Computed values

MgCdAgInS4 (Cm)
functional: HSE
calculated minimum direct band gap: 1.558 eV
median optical transition energy: 7.015 eV

monoclinic C$_{5}$H$_{4}$N$_{2}$O$_{2}$ (#11), under 3 GPa pressure
functional: HISS
calculated E$_{gap}$: 4.75 eV

FeGa (Pm-3m)
functional: LDA
formation energy from the elements: -0.14 eV atom⁻¹

tetragonal YPd$_{5}$Se (#123)
functional: r²SCAN
DOS near E$_{F}$ (about ±0.2 eV): 0.470 states/eV per atom

V2Ir (Fd-3m), on the lattice of Cr2Ir
functional: GGA-PBEsol
DOS near E$_{F}$ (about ±0.2 eV): 0.433 states/eV per atom

orthorhombic YbBr$_{2}$ (#58)
functional: SOGGA11-X
remark: 4f levels left out
calculated minimum direct band gap: 7.424 eV

BaMnOsO6 (P-31c)
functional: r²SCAN
remark: doubtful
cell volume per atom: 14.4 Å3/atom

hexagonal Al$_{2}$CsAgO$_{4}$ (#187)
functional: SevenNet-l3i5 (machine-learned potential)
formation energy from the elements: -1.80 eV atom⁻¹

rhombohedral TlCu$_{2}$InCl$_{6}$ (#148), [11-20] axis strained uniaxially by -1.5%
functional: HSE
calculated minimum direct band gap: 2.890 eV
total energy per atom referenced to zero strain: 0.350 meV per atom
tension-positive uniaxial stress: -0.221 GPa

1T-TiSe$_{2}$, [1-100] axis strained uniaxially by -0.75%
functional: rev-vdW-DF2
cell volume per atom: 21.3 Å3/atom
observed: unstrained TiSe2 (P-3m1): volume = 21.60 Å³/atom (diffraction)

Ti2Fe2Rh2GaAl (P-4m2), +6.75% shear strain between [100] and [001]
functional: BEEF-vdW
total energy per atom referenced to zero strain: 21.33 meV per atom
shear stress: 7.587 GPa

monoclinic CaV$_{2}$O$_{6}$ (#12)
functional: r²SCAN
remark: doubtful
average electron effective mass: 6.27 m_e